Calculated properties

formula, symmetry, case, functional, remark, calculated smallest direct gap [eV], observed
KAsF4, "C2, monoclinic", -0.75% biaxial strain in the (001) plane, HISS, -, 7.209, -
SrCu2S2, "P-3m1, trigonal", -, DD-RSH-CAM, -, 2.766, -
LaGa6AlN8, "P-42m, tetragonal", -, HSE06, -, 3.023, -
CaMg5Se6, "C2/m, monoclinic", +1% biaxial strain in the (100) plane, TASK, -, 4.687, -
LiSc2TaO6, "R3, rhombohedral", -, DD-RSH-CAM+SOC, -, 7.602, -
Ge7C9, P3m1, -, HSE06, -, 0.243, -
Mg2Zn2S3Te, "P3m1, trigonal", at 2 GPa, PBEsol, doubtful: the gap is so narrow that the bands may be crossed or inverted, 0.077, -
rocksalt CdS, "Fm-3m, cubic", -1% biaxial strain in the (110) plane, v2-sregTM, -, 2.078, unstrained CdS (P63mc): band gap = 2.58 eV (at 1.3 K)
KBiW2O8, I-4, -, DD-r²SCANH+SOC, -, 4.896, -
Cd2MgSeTe2, "P3m1, trigonal", -, PBEsol, -, 0.473, -
Al2InGa2As5, Cm, -1.2% biaxial strain in the (010) plane, DD-PBE0, -, 1.352, -
Cs3K2AuSb2, "R-3m, rhombohedral", +1.2% biaxial strain in the (0001) plane, RS-DDH, -, 2.130, -
Mg5SSe4, "I4/mmm, tetragonal", -0.75% biaxial strain in the (001) plane, HSE06, -, 3.083, -
CaLa2SnO6, "R3, rhombohedral", -, HSE06, -, 5.806, -
InGaPAs, R3m, -, HSE06, -, 0.793, -
Cs6OTe2, P-3m1, -, PBEsol, -, 1.864, -
SnPtS4, "P-3m1, trigonal", -, r²SCAN+D3(BJ), -, 1.695, -
ZnGa2GeN4, Pmm2, on the lattice of ZnGa2SnN4, HSE06, -, 1.424, "unstrained ZnGa2GeN4 (alloy, P63mc): band gap = 3.02 eV"
Be4IrIn, F-43m, -, PBEsol, doubtful: the gap is so narrow that the bands may be crossed or inverted, 0.784, -
Ga2Se2Te, "I4_1md, tetragonal", -4.5% biaxial strain in the (110) plane, EV93, -, 1.919, -
InAlPBi, "P222_1, orthorhombic", on the lattice of InAlPSb, r²SCAN, doubtful: the gap is so narrow that the bands may be crossed or inverted, 0.127, -
Mg2ZnO3, "P-6m2, hexagonal", -, evGW@r²SCAN, -, 5.495, -
orthorhombic LaTaO4, -, -, HSE06, -, 5.187, -
CsBeAs, "P-6m2, hexagonal", -, GW (G0W0 from PBE), -, 1.816, -
Pb5GeTe6, C2/m, -, HSE06, -, 1.118, -
BAl3Sb4, "P-4m2, tetragonal", -, SCAN, -, 0.337, -
InVO4, Cmcm, +0.75% shear strain between [010] and [001], GW (G0W0 from r²SCAN), -, 5.483, -
K2BaCdBiSb, "I2_12_12_1, orthorhombic", -, HSE06, -, 0.735, -
Bi4SOSe2Cl4, Cm, -, DD-RSH-CAM, -, 2.512, -
Sc3In3Al2N8, "P2/m, monoclinic", "-3% uniaxial strain along [010], other dimensions held", LDA, -, 2.139, -
YC3O6H3, "R3m, rhombohedral", -, DD-RSH-CAM, -, 8.369, -
CdHfN2, R-3m, "+1.6% biaxial strain in the (0001) plane, other dimensions held", r²SCAN+SOC, -, 2.369, -